Computed values

1. quartz (silicon dioxide) (space group P3₂21, No. 154), +1% strain applied along the [0001] axis: AM05 mean atomic volume 12 Å³/atom [observed: unstrained SiO2 (P3221): volume = 12.56 Å³/atom (diffraction)]
2. silver aluminum oxide (space group R3̄m, No. 166): DFT (LDA) (remark: without LO-TO splitting) maximum zone-center phonon frequency (no LO-TO splitting) 622 cm⁻¹ [observed: highest zone-centre phonon = 711 cm⁻¹ (3-layer polytype, powder, Raman)]
3. beta-InSe (space group P63/mmc): PBE+D3(BJ) elastic stiffness c13 12.02 GPa, elastic stiffness c33 36.97 GPa, elastic stiffness c44 8.53 GPa
4. ordered Ge₀.₅Sn₀.₅TiC (space group P3m1, No. 156): SCAN (remark: doubtful: it includes the strain energy of another functional's geometry) formation energy per atom 0.2 eV per atom
5. HfNbTi2O8 (space group Pmmm): DFT (LDA) density of states within about 0.4 eV of the Fermi energy 0.406 states/eV per atom
6. Ni-Cu compound Ni₂Cu₃ (space group C2/m, No. 12), (100) biaxial strain, ε∥ = +1.5%, ε⊥ = 0: LDA (VWN) (remark: doubtful) density of states within about 0.2 eV of the Fermi energy 0.745 states/eV per atom
7. ordered AlP₀.₂As₀.₈ (space group R3m, No. 160), +2% equibiaxial strain in (0001): PET-OMAD-S (machine-learned potential) E_strain 8.317 meV per atom, average in-plane stress (σxx + σyy)/2 (tensile > 0) 2.905 GPa
8. ordered Hf₀.₂₅Zr₀.₂₅Ti₀.₅O₂ (space group I4̄m2, No. 119), in the HfZrSi₂O₈ lattice: DFT (PBEsol) mean nearest-neighbour (NN) spacing 1.787 Å, average of the 4 shortest interatomic distances from the Ti site 1.738 Å
9. indium gallium nitride InGa₅N₆ (space group P3m1, No. 156): DFT (LDA) mean atomic volume 12 Å³/atom
10. Ba-Sn compound Ba₃Sn₂ (space group P4₃2₁2, No. 96): DFT (LDA) mean atomic volume 37 Å³/atom
11. BIn₂N₃ (space group P3m1, No. 156): MACE-MPA-0 (machine-learned potential) (remark: without LO-TO splitting) maximum zone-center phonon frequency (no LO-TO splitting) 1089 cm⁻¹
12. HfPtS4, sheet, +0.5% biaxial strain in its plane: HSE03 calculated direct band gap 1.946 eV
13. InGaS2 (space group P-6m2), -2.25% uniaxial strain along [1-100]: PET-OMAD-S+D3(BJ) (machine-learned potential) E_strain 2.671 meV per atom, tension-positive uniaxial stress -1.777 GPa
14. In₄NP₂As (space group Amm2, No. 38), at p = 8 GPa: DFT (PBEsol) lattice constant a 3.871 Å, b-axis lattice constant 7.892 Å, lattice parameter c 11.12 Å, D_calc 5.963 g/cc, mean nearest-neighbour (NN) spacing 2.308 Å
15. wurtzite aluminium nitride (space group P6₃mc, No. 186), shear strain of +2.25% between the [0001] and [11̄00] directions: AM05 E_strain 1.867 meV per atom, τ 2.537 GPa
16. Mn₂PBr (space group R3m, No. 160): DFT (LDA) (remark: doubtful) density of states within about 0.2 eV of the Fermi energy 0.474 states/eV per atom, spin polarisation near the Fermi level -30.54 %
17. La-Pt compound LaPt₅ (space group P6/mmm, No. 191), (0001) biaxial strain, ε∥ = +3%, ε⊥ = 0: SevenNet-l3i5 (machine-learned potential) E_strain 36.13 meV per atom, average in-plane stress (σxx + σyy)/2 (tensile > 0) 9.401 GPa
18. sodium tin iron fluoride NaSnFe₂F₉ (space group C2/c, No. 15): DFT (r2SCAN) magnetic moment per atom 0.0 μB/atom
19. ordered Sc₀.₅Ga₀.₅N (space group P3m1, No. 156): PET-OMAD-S (machine-learned potential) mean atomic volume 13 Å³/atom
20. titanium palladium germanide TiPdGe (space group P6̄2m, No. 189): DFT (PBE) density of states within about 0.2 eV of the Fermi energy 0.502 states/eV per atom
21. Ga₂AlPAs₂ (space group Pm, No. 6): DFT (PBE) mean atomic volume 23 Å³/atom
22. ordered Sn₀.₅Ge₀.₅C (space group Cm, No. 8), (001) biaxial strain, ε∥ = +1%, ε⊥ = 0: optB88-vdW directionally averaged hole effective mass (harmonic mean) 0.361 m_0
23. Fe-Co-Ni compound FeCoNi (space group Imm2, No. 44), +3% equibiaxial strain in (001): DFT (PBE) lattice constant a 2.548 Å, b-axis lattice constant 3.684 Å, lattice parameter c 7.436 Å, D_calc 8.254 g/cc, mean nearest-neighbour (NN) spacing 2.469 Å, shortest Fe–neighbor distance in the first coordination shell 2.468 Å
24. Y-Mn-Al compound YMnAl (space group P4/nmm, No. 129): DFT (PBEsol) speed of sound (shear waves, polycrystal) 2.596 km s⁻¹, θD from elastic constants 320.4 K
25. B₂NP (space group P3̄m1, No. 164), at p = 3 GPa: r2SCAN+rVV10 calculated band-gap energy 0.0 eV
26. MnPt3 (space group Pm-3m), on the lattice of MnCo3: DFT (LDA) density of states within about 0.2 eV of the Fermi energy 1.078 states/eV per atom, largest local magnetic moment (spin contribution) 0.000 Bohr magnetons [observed: unstrained MnPt3 (phase not stated): ordered moment = 3.6 μB (for Mn, 77 K, atomically ordered)]
27. monosilane (space group Cmcm, No. 63): RPBE density of states within about 0.2 eV of the Fermi energy 0.125 states/eV per atom
28. ordered W₀.₁₂₅Mo₀.₈₇₅N (space group P3m1, No. 156): DFT (PBEsol) density of states within about 0.4 eV of the Fermi energy 0.397 states/eV per atom, Voigt–Reuss–Hill shear modulus 226.8 GPa, modulus of elasticity (Hill average) 564.9 GPa, elastic stiffness c11 573.7 GPa, elastic stiffness c12 208.6 GPa, elastic stiffness c13 259.1 GPa
29. w-boron nitride: LDA (VWN) (remark: doubtful: it includes the strain energy of another functional's geometry) relative energy E_rel (reference: P6̄m2 structure) -37.58 meV per atom
30. Pd (space group Fm-3m), +2% biaxial strain in the (001) plane: DFT (PBE) mean atomic volume 16 Å³/atom [observed: unstrained Pd (Fm-3m): volume = 14.71 Å³/atom (diffraction)]
31. ordered In₀.₅Ga₀.₂₅Al₀.₂₅N (space group P3m1, No. 156), P3m1 configuration, 30% heteroatomic pairs: GFN1-xTB (tight binding) mean atomic volume 15 Å³/atom
32. ordered Ta₀.₄Nb₀.₆As (space group C2/m, No. 12): DFT (PBEsol) density of states within about 0.2 eV of the Fermi energy 0.590 states/eV per atom